Simulation summary

HSE12s gives Ca8Co intermetallic (space group Fm-3m, No. 225) (+1.5% uniaxial strain along [110], other dimensions held) a calculated band gap of 0.00 eV.
DFT (r2SCAN) predicts that the ruthenium niobium carbide Ru2Nb2C3 (space group C2/m, No. 12) (on the lattice of Cr2Nb2C3) has a ⟨d_NN⟩ of 2.033 angstrom and an avg. NN distance at the Ru site (4 neighbors) of 2.002 angstrom.
DFT (PBEsol) predicts that PdAu2 intermetallic (space group C2/m, No. 12) has a N(E) within ~0.2 eV of E_F of 0.372 states/eV per atom.
GW (G0W0 from r²SCAN) gives epsilon-bismuth trioxide (+2% uniaxial strain along [100], other dimensions held) a calculated direct gap E_g,dir of 3.252 eV and a median optical excitation energy of 7.064 eV. Experimentally, unstrained Bi2O3 (β, tetragonal, P-421c) has a band gap of 2.58 eV.
DFT (PBEsol) predicts that double perovskite UMgBa2O6 (+2% biaxial strain in the (111) plane) has a min. optical phonon freq. at Γ (imag. as negative) of -82.06 cm-1, an average ε_∞ of 4.392, a n_∞ (orientational average) of 2.096 and an optical birefringence (extraordinary minus ordinary) of -0.008.
rSCAN predicts that VSc2AsO8 (space group Amm2, No. 38) has a photon energy at which the absorption coefficient reaches 10 μm⁻¹ of 4.196 eV, a reflectance R at λ = 589 nm of 12.33 %, a 589 nm refractive index of 2.083, an imaginary part of the refractive index at 589 nm of 0.000, a 193 nm refractive index of 2.189 and an imaginary part of the refractive index at 193 nm of 1.014.
hybrid DFT (HSE06) gives CsCl-type iron monoaluminide (+1.6% biaxial strain in the (111) plane) a N(E) within ~0.2 eV of E_F of 0.336 states/eV per atom, a spin polarization P close to the Fermi level of -44.83 % and a maximum local spin moment of 2.560 μB. Measurements on unstrained FeAl (Pm-3m) find an ordered moment of 0 μB (for Fe).
rev-vdW-DF2 predicts that Sn2HfS2Se4 (space group Cm, No. 8) (+2.4% uniaxial strain along [010], other dimensions held) has a strain-induced change in total energy of 4.649 meV per atom and an applied uniaxial stress (σ > 0 for tension) of 2.472 GPa.
DFT (PBEsol) predicts that CeRhIn intermetallic (space group P-62m, No. 189) has a N(E) within ~0.2 eV of E_F of 1.574 states/eV per atom.
HSE06+D3 predicts that C6H6N4O2 (space group P-1, No. 2) has an a of 5.025 angstrom, a cell length b of 7.034 angstrom, a cell parameter along the c axis of 10.08 angstrom, a mass density of 1.665 g/cm3, a ⟨d_NN⟩ of 1.150 angstrom and a shortest N–X distance (X in the first shell) of 1.011 angstrom. Experimentally, it has a = 5.025, b = 7.098, c = 10.12 Å (single crystal, 153 K, single-crystal diffraction, on the paper's own axes).
HSE06+D3(BJ) predicts that rhombohedral arsenic has an average volume per atom of 20.2 Å^3/atom. Experiment gives As (R-3m) a volume of 21.53 Å³/atom (diffraction).
DFT (r2SCAN) gives Zr3Ta3In2 intermetallic (space group I4mm, No. 107) an average volume per atom of 20.6 Å^3/atom.
DFT (r2SCAN) predicts that Al4InN4As (space group I-4, No. 82) has a hole effective mass (harmonic mean over directions) of 1.896 mₑ, a VRH shear modulus G of 85.70 GPa, a Young's modulus (Voigt–Reuss–Hill average) of 217.4 GPa, a C11 of 241.0 GPa and a C12 of 97.48 GPa.
DFT (PBEsol) gives GaInB2N4 (space group P3m1, No. 156) a C13 of 109.7 GPa, a C33 of 631.9 GPa, a C44 of 72.86 GPa, a median optical excitation energy of 6.869 eV, a ν_H of 0.357 and a theoretical Vickers hardness (H_v, empirical model) of 10.23 GPa.
RPA@r²SCAN predicts that MoLi3O3Cl3 (space group R3, No. 146) has an E_form of -1.89 eV atom⁻¹.
DFT (r2SCAN) gives the ytterbium mercury phosphide YbHg2P2 (space group P-3m1, No. 164) a calculated band gap of 0.00 eV.